Computed values

InGa5N6 (Cm) by GLLB-SC => theoretical Eg^dir 2.365 eV
Zn4SSe2Te (Pmm2, orthorhombic), -2% strain applied along the [100] axis by GGA-PBEsol => longest Zn–neighbour distance in the first coordination sphere 2.570 angstrom, ⟨ε⊥⟩ 0.584 %
ZrCrN2 (P4/mmm, tetragonal) by GGA-PBEsol => net magnetization 0.73 Bohr magnetons per atom
Y2GaAlO6 (R3, rhombohedral) by GGA-PBEsol => theoretical Eg^dir 4.957 eV
GaAlAsSb (P3m1) by PBE+D3 => K0 57 GPa
La2FeAlO6 (R-3, rhombohedral) by GGA-PBEsol => ΔEf -2.94 eV atom⁻¹
AlSb (F-43m) by LDA => V/N 28.4 Å³/atom; vs lab value: volume = 28.86 Å³/atom (diffraction)
LiCo6P4 (P-6m2, hexagonal), (10-10) biaxial strain, ε = +1.5% by PET-OMAD-S (machine-learned potential) => V/N 11.0 Å³/atom